HfZr3Se8 (space group C2/m) was studied in SevenNet-l3i5 (machine-learned potential) (remark: doubtful: it relaxed to a cell whose proportions differ from the given one's by over 8%), where its volume equals 23.2 Å³ per atom.
germanium(IV) selenide (GeSe2) (space group Fdd2) (+0.75% isotropic strain within the (001) plane) was studied in SevenNet-0 (machine-learned potential) (remark: doubtful: it relaxed to a cell whose proportions differ from the given one's by over 8%), where its volume equals 36.1 Å³ per atom.
Within DFT-PBEsol, Ga2AsSb (space group P3m1) is found to have a volume of 25.6 Å³ per atom.
Within SevenNet-l3i5 (machine-learned potential), In2GeSiO7 (space group Cm) (-1.2% isotropic strain within the (010) plane) is found to have a volume of 12.8 Å³ per atom.
TiHf (space group Pmm2) was studied in BLYP, where its volume equals 20.3 Å³ per atom.
Within PBE+D3(BJ), zinc-blende GaAs (space group F-43m) is found to have a volume of 23.4 Å³ per atom. When it is measured, the volume is 22.59 Å³/atom (diffraction).
Pb2ZrHfO6 (space group P4mm) was studied in MACE-MPA-0 (machine-learned potential), where its volume equals 14.9 Å³ per atom.
Within PET-OMat-S (machine-learned potential), CoNi2Fe3 (space group P3m1) is found to have a volume of 11.3 Å³ per atom.
Within DFT (r2SCAN), GaY5N6 (space group P-6m2) is found to have a volume of 16.3 Å³ per atom.
In5Au3Gd2 (space group P-4m2) was studied in PBE+U, where its volume equals 24.9 Å³ per atom.
TaAs (space group I41md) (-1% biaxial strain in the (001) plane) was studied in DFT-PBEsol, where its volume equals 16.9 Å³ per atom.
Within r2SCAN+rVV10, Mo3TaN4 (space group R-3m) is found to have a volume of 10.3 Å³ per atom.
Within EAM (force field), NiPtCo2Fe2 (space group P4mm) (+3.6% isotropic strain within the (001) plane) is found to have a volume of 11.7 Å³ per atom.
Within DFT-PBEsol, coesite (silicon dioxide) is found to have a volume of 11.6 Å³ per atom. Experiment gives SiO2 (C2/c) a volume of 11.38 Å³/atom (diffraction).
Within DFT-PBEsol, ruthenium monosilicide (RuSi) (space group P-6m2) is found to have a volume of 13.1 Å³ per atom.
Within DFT-PBE, Ga4In4P5As3 (space group P1) is found to have a volume of 24.6 Å³ per atom.